Computed values

| Formula | Symmetry | System | Method | Remark | Result | experiment |
|---|---|---|---|---|---|---|
| Cd₂OS | #156 | neutral Vac_S defect, 36-atom cell | B3LYP | - | computed widest gap in the density of states around E_F 1.665 eV; computed E_LUMO − E_HOMO 1.665 eV | - |
| CaV2O6 | C2/m | Ta substituting for V, 1 in 6 | HSE06 | doubtful: the cell isn't fully relaxed | computed widest gap in the density of states around E_F 4.535 eV; computed E_LUMO − E_HOMO 4.535 eV | - |
| rubidium magnesium rhodium chloride RbMgRhCl₆ | #149 | F_Cl defect, 1 in 18 | r2SCAN+rVV10 | - | computed widest gap in the density of states around E_F 2.221 eV; computed E_LUMO − E_HOMO 2.221 eV | - |
| NpNaCO₅ | #31 | - | r2SCANh | doubtful | computed widest gap in the density of states around E_F 3.249 eV | - |
| Cs₂H₂Hg₃OI₈ | #1 | Ga_Hg defect (4-fold site), 1 in 6 | HSE06 | doubtful: this method may have relaxed the cell to another structure than the given one | computed widest gap in the density of states around E_F 2.289 eV | - |
| potassium silver osmium chloride KAgOsCl₆ | #149 | - | LDA | doubtful: it relaxed to a cell whose proportions differ from the given one's by over 8% | computed widest gap in the density of states around E_F 1.659 eV; computed E_LUMO − E_HOMO 0.000 eV | - |
| Bi₂Ge₃O₉ | #176 | C_Ge defect, 1 in 6 | DD-PBE0 | - | computed widest gap in the density of states around E_F 5.542 eV; computed E_LUMO − E_HOMO 5.542 eV | - |
| indium gallium aluminum phosphide In₃Ga₂Al₂P₇ | #160 | neutral In_Ga defect (site 2 of 2), 42-atom cell | r²SCAN | - | computed widest gap in the density of states around E_F 1.396 eV; computed E_LUMO − E_HOMO 1.396 eV | - |
| Hf2Sn2S3Se5 | P3m1 | - | r2SCAN+D3(BJ) | - | computed widest gap in the density of states around E_F 0.721 eV; computed E_LUMO − E_HOMO 0.721 eV | - |
| CuHfNS | R-3m | Se substituting for S, 1 in 8 | GGA-PBEsol | - | computed widest gap in the density of states around E_F 0.745 eV; computed E_LUMO − E_HOMO 0.745 eV | - |
| zircon lutetium orthovanadate | - | P_O defect, 4.17% P | HSE06 | - | computed widest gap in the density of states around E_F 1.475 eV; computed E_LUMO − E_HOMO 1.475 eV; total magnetic moment per cell 1 μB; largest atomic spin magnetic moment 0.369 μB | LuVO4 (I41/amd): optical gap = 3.76 eV (at an unstated temperature, by optical absorption, on a single crystal) |
| orthorhombic lanthanum tantalate | - | Mo_La defect, 1 in 4 | HSE06 | doubtful | computed widest gap in the density of states around E_F 2.438 eV | - |